First-principles data

thortveitite-type Ge2O7Sc2 (C2/m), (20-1) surface by DFT (r2SCAN) → surface energy 1.10 J m-2
BCdNaS3 (Cc), (010) surface by DFT (r2SCAN) → surface energy 0.51 J m-2
Be2ScTaO6 (R-3), temperature: 300 by Boltzmann equation in r2SCAN → direction-averaged lattice contribution to the thermal conductivity at 300 K from Boltzmann transport theory at the r2SCAN level 12.61 W m⁻¹ K⁻¹, κ_lat along the lowest-conductivity axis (T = 300 K, BTE, r²SCAN) 11.03 W m⁻¹ K⁻¹, κL,max/κL,min at 300 K (r2SCAN, BTE) 1.22, ⟨Γ/ω⟩ (phonon BTE, r2SCAN, 300 K) 1.26 %, fraction of the phonon thermal conductivity carried by interband tunneling at 300 K (r2SCAN BTE) 2.99 %
YAgTe2 (R3m), temperature: 900, bands: hse06, carriers: holes, doping: 19 by phonons at Γ and the response to a field (r2SCAN) → AMSET input static dielectric constant ε0 14.7, effective polar optical phonon energy 21 meV
ordered TlI0.5Cl0.5 (I-4m2) by r2SCAN+rVV10 → ρ_calc 6.96 g cm⁻³, formation energy with respect to competing phases 35 meV/atom, atomisation energy per atom 2.78 eV atom⁻¹
MgSnP2 (I-42d), wavelength: 470, thickness: 500, diameter: 20, bias: 1.2, gap: HSE06, bands: semilocal, shift: -0.2 by a photodiode's simulation (drift-diffusion from r2SCAN and HSE06, with an input set by hand) (remark: with an input set by hand) → photodiode f_3dB 46.31 GHz, QE at 470 nm 100 %, bandwidth-efficiency product (BEP) 46.27 GHz, saturation photocurrent per unit area 9433.0 A/cm²
2H-VTe2 (P63/mmc) by r2SCAN+rVV10 → atomic volume 26.2 Å^3/atom [expt.: VTe2 (C2/m): volume = 24.47 Å³/atom (diffraction)]
GeMn2O8Zn2 (C2/m) by DFT (r2SCAN) → largest local moment 2.44 μB, net magnetization 0.00 T, energy of the lowest non-ferromagnetic order relative to the ferromagnetic state -14 meV per magnetic atom
LuO12Pr2RbRe2 (C2/c) by DFT (r2SCAN) → atomic volume 18.4 Å^3/atom
AgBe2AlO4 (P-3m1) by hybrid DFT (HSE06) → calculated energy band gap 3.36 eV
Hg3I2Te2 (C2) by DD-r2SCANH with spin-orbit coupling → DD-r2SCANH minimum direct gap minus fundamental gap 0.01 eV
Ca2H3InO4 (P-3m1) by DFT (r2SCAN) → atomic volume 12.5 Å^3/atom
NbV3O10 (I4/mmm) by DFT (r2SCAN) → optical permittivity ε_opt 6.92
N2WZn (R3m), (0001) surface, another cut by DFT (r2SCAN) → surface energy 1.96 J m-2
O9Ta2Zn4 (P-3c1) by r2SCANh → ΔEf -2.33 eV atom⁻¹
ordered Mg0.5Zn0.5AlSbTe (P21) by DFT (r2SCAN) → atomic volume 30.3 Å^3/atom